Computed values

compound & space group & method & result & observed \\
\hline
Ba4Ru3O10 & Cmce & r2SCAN+rVV10 & cell parameter a 5.752 Å; unit-cell parameter b 13.224 Å; c-axis lattice parameter 13.025 Å & a = 5.759, b = 13.228, c = 13.034 Å (single crystal, 20 K, synchrotron single-crystal X-ray diffraction, on the paper's own axes) \\
spinel nickel chromite & Fd-3m, cubic & vdW-DF3-opt2 & cell parameter a 8.250 Å & a = 8.319 Å (nichromite, cubic, powder X-ray diffraction) \\
B2 RhGa & Pm-3m & DFT-PBEsol & cell parameter a 2.994 Å & a = 3.01 Å (CsCl type) \\
AsSeI & P21/c & revTPSS & cell parameter a 9.111 Å; unit-cell parameter b 3.990 Å; c-axis lattice parameter 13.712 Å; lattice parameter β 132.70 deg & - \\
tetradymite-type Sb2Te2Se & - & r2SCANh & cell parameter a 4.205 Å; c-axis lattice parameter 31.444 Å & a = 4.178, c = 29.896 Å (rhombohedral tetradymite, 300 K, hexagonal setting, powder XRD) \\
TeI4 & I41/amd & DFT-PBEsol & cell parameter a 16.800 Å; c-axis lattice parameter 11.666 Å & a = 16.12, c = 11.2 Å (tetragonal, X-ray diffraction) \\
NiYGe3 & Cmmm, orthorhombic & DFT (LDA) & cell parameter a 4.015 Å; unit-cell parameter b 21.222 Å; c-axis lattice parameter 3.999 Å & a = 4.06, b = 21.529, c = 4.063 Å (SmNiGe3-type orthorhombic, powder XRD, on the paper's own axes) \\
thenardite (sodium sulfate) & Fddd, orthorhombic & r2SCAN+D4 & cell parameter a 5.832 Å; unit-cell parameter b 9.674 Å; c-axis lattice parameter 12.228 Å & a = 5.868, b = 9.829, c = 12.302 Å (diffraction, on the paper's own axes) \\